Simulation summary

periclase (MgO), biaxial ε∥ = -2.4%, (111) plane
functional: DFT-PBE
theoretical band gap: 4.50 eV
expt.: unstrained MgO (rock-salt, Fm-3m): band gap 7.8 eV (approximate)

tetragonal Mn2B (space group #140), in the unit cell of Ni2B
functional: DFT (LDA)
theoretical band gap: 0.00 eV
expt.: unstrained Mn2B (phase not stated): band gap 0 eV (a metal, no gap)

cubic LiI (space group #225), biaxial ε∥ = +0.75%, (001) plane
functional: PBE+D3
theoretical band gap: 4.30 eV
expt.: unstrained LiI (Fm-3m): band gap 5.9 eV

cubic CdSe (space group #216), 1 GPa
functional: LDA+SOC
theoretical band gap: 0.33 eV
expt.: CdSe (zincblende, F-43m) at ambient pressure: band gap 1.7 eV (300 K)

cubic HfNb3C4 (space group #221)
functional: DFT (LDA)
theoretical band gap: 0.00 eV

rock-salt MgSe
functional: DFT-HSE06
theoretical band gap: 2.67 eV
expt.: MgSe (zinc blende, F-43m): band gap 4.05 eV (300 K)

hexagonal diamond Si (space group P63/mmc)
functional: B3PW91
theoretical band gap: 1.55 eV
expt.: band gap 1.2 eV (4-layer polytype, optical transmission)

tetragonal SiO2 (space group #141)
functional: GW (G₀W₀@PBE)
theoretical band gap: 9.12 eV
expt.: SiO2 (quartz, P3121): band gap 9.0 eV (approximate)

antifluorite Li2S (space group Fm-3m)
functional: GW (G₀W₀@PBE)
theoretical band gap: 5.07 eV

RbO (space group P63/mmc)
functional: DFT-PBEsol
remark: doubtful
theoretical band gap: 2.11 eV

C54 NbSi2 (space group Fddd)
functional: DFT-r2SCAN
theoretical band gap: 0.00 eV
expt.: NbSi2 (phase not stated): band gap 0 eV (metallic, no gap)

D022 TaAl3
functional: DFT-r2SCAN
theoretical band gap: 0.00 eV
expt.: band gap 0 eV (metallic, no gap)

ZnTe (space group F-43m), at 1.5 GPa
functional: DFT-PBE
theoretical band gap: 1.25 eV
expt.: ZnTe (F-43m) at ambient pressure: band gap 2.39 eV (2 K)

Li2CN2 (space group I4/mmm), at 9 GPa
functional: rSCAN
theoretical band gap: 4.25 eV

cubic ordered Zr0.25Ti0.75N (space group #221)
functional: DFT-PBEsol
theoretical band gap: 0.00 eV

trigonal RuAgRh2 (space group #156)
functional: DFT-PBEsol
theoretical band gap: 0.00 eV

β-Li3Sb, biaxial ε∥ = +1.6%, (001) plane
functional: HSE06@PBE
theoretical band gap: 1.08 eV
expt.: unstrained Li3Sb (β, Fm-3m): band gap 1.25 eV

Mg2ZnO3 (space group I4/mmm), +1.5% biaxial strain in the (001) plane
functional: HSE06@PBE
theoretical band gap: 4.28 eV

rock-salt SrSe (space group Fm-3m)
functional: GW (G₀W₀@LDA)
theoretical band gap: 3.27 eV
expt.: optical gap 3.73 eV (NaCl type, 300 K, absorption edge)

niccolite (NiAs), 2 GPa
functional: DFT (LDA)
theoretical band gap: 0.00 eV
expt.: NiAs (niccolite, P63/mmc) at ambient pressure: band gap 0 eV (metallic, no gap)

2H-MoSSe (space group P63mc), -1% biaxial strain in the (0001) plane
functional: rev-vdW-DF2
theoretical band gap: 0.79 eV
expt.: MoSSe (P3m1): band gap 1.96 eV (film, 1 layer, 13 K, scanning tunnelling spectroscopy)

cubic CsK2Sb, 6 GPa
functional: GLLB-SC
theoretical band gap: 3.15 eV
expt.: CsK2Sb (cubic, Fm-3m): band gap 1.0 eV (p-type photocathode)

tetragonal ordered AlAs0.5P0.5 (space group #115), m/n superlattice, m = 2, n = 2
functional: PBEsol+D3(BJ)
theoretical band gap: 1.33 eV

orthorhombic ordered In0.5Al0.5P0.5As0.5 (space group #25), biaxially strained by -1.5% in the (001) plane, cell otherwise fixed
functional: DFT-PBEsol
theoretical band gap: 0.96 eV

rhombohedral NaYSe2 (space group #166), biaxial ε∥ = -2.4%, (0001) plane
functional: HSE06@PBE
theoretical band gap: 2.53 eV

Heusler ScNi2Sn
functional: DFT (LDA)
theoretical band gap: 0.00 eV

ZrO2 (space group P42/nmc)
functional: HSE06@PBE
theoretical band gap: 6.09 eV
expt.: band gap 5.8 eV (tetragonal)

orthorhombic Ga2AlP3 (space group #44)
functional: mBJ
theoretical band gap: 2.43 eV

wurtzite AlN (space group #186), -1.2% axial strain in the [1-100] direction
functional: PBEsol0
theoretical band gap: 6.31 eV
expt.: unstrained AlN (2H, P63mc): band gap 6.2 eV (direct)

cubic Ba2ZnWO6 (space group #225), 8 GPa
functional: WC
theoretical band gap: 2.84 eV

fluorite-type BaF2
functional: GW (G₀W₀@PBEsol)
theoretical band gap: 9.77 eV
expt.: band gap 10.5 eV

rock-salt CaTe (space group Fm-3m), at 2 GPa
functional: DFT-HSE06
theoretical band gap: 2.10 eV
expt.: CaTe (Fm-3m) at ambient pressure: optical gap 4.1 eV